DFT results

With PBEsol, we obtain for a neutral N vacancy defect (site 1 of 8) in monoclinic InGaAl6N8 (Pm, no. 6) (supercell of 32 atoms) a mean outward relaxation of the nearest neighbours around the defect of -0.063 angstrom and a displacement d$_{max}$ of the most displaced host atom of 0.350 angstrom. Calculations on B27 TiSi with LDA yield a near-Fermi-level density of states (DOS, window half-width ≈ 0.2 eV) of 0.320 states/eV per atom. With r2SCAN, we obtain for In$_3$Sb$_2$P (#119) a Hill-averaged shear modulus G$_H$ of 23.94 GPa, a modulus of elasticity (Hill average) of 61.72 GPa, an elastic stiffness constant C$_{11}$ of 87.38 GPa, an elastic stiffness constant C$_{12}$ of 23.84 GPa, an elastic stiffness constant C$_{13}$ of 37.37 GPa and an elastic stiffness constant C$_{33}$ of 66.87 GPa. Calculations on the (10-10) surface of wurtzite ZnO (P63mc) (11.2 Å film) with HSE06@PBE yield a theoretical minimum direct band gap of 2.585 eV. When bulk ZnO (wurtzite, P63mc) is measured, the band gap is 3.2 eV. Calculations on Ga$_2$AlAs$_3$ (010) (#44) (film 12.1 angstroms in thickness) with HSE06@PBE yield an E$_{vac}$ − E$_{VBM}$ of 5.46 eV. With optB88-vdW, we obtain for S substituting for Se (next to 3 W) in MoWSe4 (P-6m2) (1 in 16) a theoretical largest energy gap near the Fermi level of 0.775 eV and a theoretical HOMO-LUMO energy gap ΔE$_{HL}$ of 0.775 eV. When Mo0.5W0.5Se2 (monolayer, P63/mmc) is measured, the optical gap is 1.57 eV (monolayer, 300 K, photoluminescence). With PBE, we obtain for Nb2CTe (Imm2) an a of 3.209 angstrom, a unit-cell edge length b of 3.330 angstrom, a cell length c of 12.37 angstrom, a ρ$_{calc}$ of 8.176 g cm⁻³, a mean nearest-neighbour (NN) spacing of 2.436 angstrom and a smallest interatomic separation of 2.278 angstrom. With PBEsol, we obtain for Mg6SeTe5 (P-3m1) an a of 4.126 angstrom, a cell length c of 20.19 angstrom, a ρ$_{calc}$ of 4.814 g cm⁻³, a mean nearest-neighbour (NN) spacing of 2.907 angstrom and a smallest interatomic separation of 2.818 angstrom.